{"formula": "MoNbSi", "sg": "P3m1", "xc": "GGA-PBEsol", "atomic volume [Å³/atom]": 16.1}
{"formula": "rock-salt barium telluride", "sg": "Fm-3m", "case": "pressure: 1 GPa", "xc": "PET-OMAD-S (machine-learned potential)", "atomic volume [Å³/atom]": 40.6, "experimental value": "BaTe (Fm-3m) at ambient pressure: volume 42.62 Å³/atom (diffraction)"}
{"formula": "Na2HgO2", "sg": "I4/mmm", "case": "pressure: 7.5 GPa", "xc": "r²SCAN", "atomic volume [Å³/atom]": 13.6, "experimental value": "Na2HgO2 (I4/mmm) at ambient pressure: volume 15.58 Å³/atom (diffraction)"}
{"formula": "β′-CuZn", "xc": "vdW-DF", "atomic volume [Å³/atom]": 13.7, "experimental value": "volume 12.77 Å³/atom (diffraction)"}
{"formula": "WRuCuAl5", "sg": "P4/mmm", "xc": "GGA-PBEsol", "atomic volume [Å³/atom]": 14.0}
{"formula": "Cu3AlRh2O6", "sg": "C2/m", "xc": "GGA-PBEsol", "atomic volume [Å³/atom]": 11.0}
{"formula": "layered lithium cobalt oxide", "sg": "R-3m", "case": "biaxial ε_∥ = -2%, (10-10) plane", "xc": "GGA-PBEsol", "atomic volume [Å³/atom]": 7.7, "experimental value": "unstrained LiCoO2 (R-3m): volume 8.04 Å³/atom (298 K, diffraction)"}
{"formula": "sphalerite-type cadmium telluride", "case": "biaxial ε_∥ = -0.5%, (001) plane", "xc": "PET-MAD-S 1.6+D3(BJ) (machine-learned potential)", "atomic volume [Å³/atom]": 34.4, "experimental value": "unstrained CdTe (F-43m): volume 34.01 Å³/atom (diffraction)"}
{"formula": "Pb2SnS3", "sg": "P-3m1", "xc": "LDA", "atomic volume [Å³/atom]": 24.3}
{"formula": "B2 NiAl", "sg": "Pm-3m", "case": "at 7.5 GPa", "xc": "r²SCAN", "atomic volume [Å³/atom]": 11.3, "experimental value": "NiAl (Pm-3m) at ambient pressure: volume 11.96 Å³/atom (diffraction)"}
{"formula": "α-NbPd3", "xc": "LDA", "atomic volume [Å³/atom]": 14.6, "experimental value": "volume 15.01 Å³/atom (diffraction)"}
{"formula": "RhPtCuAl3", "sg": "P4mm", "xc": "PET-OMat-S (machine-learned potential)", "atomic volume [Å³/atom]": 13.9}
{"formula": "Zn2SeTe", "sg": "P-4m2", "case": "at 6 GPa", "xc": "GGA-PBEsol", "atomic volume [Å³/atom]": 23.0}
{"formula": "tetra-auricupride (AuCu)", "xc": "PET-OMAD-S (machine-learned potential)", "atomic volume [Å³/atom]": 14.2, "experimental value": "volume 14.39 Å³/atom (diffraction)"}
{"formula": "HfPd2Si2", "sg": "I4/mmm", "xc": "LDA", "atomic volume [Å³/atom]": 15.1}
{"formula": "cubic strontium chloride", "case": "biaxial ε_∥ = +0.5%, (110) plane", "xc": "GGA-PBEsol", "atomic volume [Å³/atom]": 27.7, "experimental value": "unstrained SrCl2 (Fm-3m): volume 28.30 Å³/atom (diffraction)"}